First-principles data

| Formula | Symmetry | System | Functional | Remark | Highest zone-center phonon [cm⁻¹] | expt. |
|---|---|---|---|---|---|---|
| GaBP2 | P3m1 | +0.8% biaxial strain in the (0001) plane | PET-OMat-S (machine-learned potential) | without LO-TO splitting | 682 | - |
| ordered Ga₀.₅Al₀.₅P | No. 156 | - | PBEsol | without LO-TO splitting | 436 | - |
| rutile-type zirconium(IV) oxide | - | - | PBEsol | without LO-TO splitting | 768 | ZrO2 (monoclinic, P21/c): highest zone-centre phonon = 753 cm⁻¹ (powder, Raman spectroscopy) |
| ordered Ge₀.₂₅Si₀.₇₅O₂ | No. 12 | biaxially strained by -0.8% in the (001) plane | PBEsol | without LO-TO splitting | 906 | - |
| zinc tin nitride | No. 160 | - | AM05 | without LO-TO splitting | 621 | - |
| TaYSrBaO₆ | No. 216 | - | SevenNet-l3i5 (machine-learned potential) | without LO-TO splitting | 816 | - |
| ordered Si₀.₅Sn₀.₅ | No. 25 | - | PBE | without LO-TO splitting | 377 | - |
| Sc₂F₃Br₃ | No. 146 | - | PBE+D3(BJ) | without LO-TO splitting | 392 | - |
| Ge₁₁Sn₃ | No. 8 | - | PET-OMAD-S (machine-learned potential) | without LO-TO splitting | 266 | - |
| AlB₃N₃P | No. 25 | - | PET-OMat-S+D3(BJ) (machine-learned potential) | without LO-TO splitting | 1273 | - |
| Zn₃SSe₂ | No. 119 | - | Stillinger-Weber (force field) | without LO-TO splitting | 436 | - |
| ordered Si₀.₅Ge₀.₅ | No. 187 | biaxially strained by -0.5% in the (10-10) plane | Tersoff (force field) | without LO-TO splitting | 509 | Si0.5Ge0.5 (diamond-type random alloy, Fd-3m): highest zone-centre phonon = 490 cm⁻¹ (film, 300 K, Raman scattering) |
| SnCu₂Au | No. 59 | - | PET-OMat-S (machine-learned potential) | without LO-TO splitting | 185 | - |
| rutile germanium(IV) oxide | No. 136 | - | PBE | without LO-TO splitting | 785 | highest zone-centre phonon = 873 cm⁻¹ (rutile-type, 300 K, micro-Raman spectroscopy) |
| wurtzite indium monophosphide | - | +4.5% [0001] uniaxial strain, lateral dimensions fixed | PET-OMat-S (machine-learned potential) | without LO-TO splitting | 285 | InP (F-43m): highest zone-centre phonon = 304 cm⁻¹ (at room temperature, by Raman scattering, on a single crystal) |
| MoSnMn₂O₇ | No. 8 | - | MACE-MPA-0 (machine-learned potential) | doubtful: it relaxed to a cell whose proportions differ from the given one's by over 8%; without LO-TO splitting | 872 | - |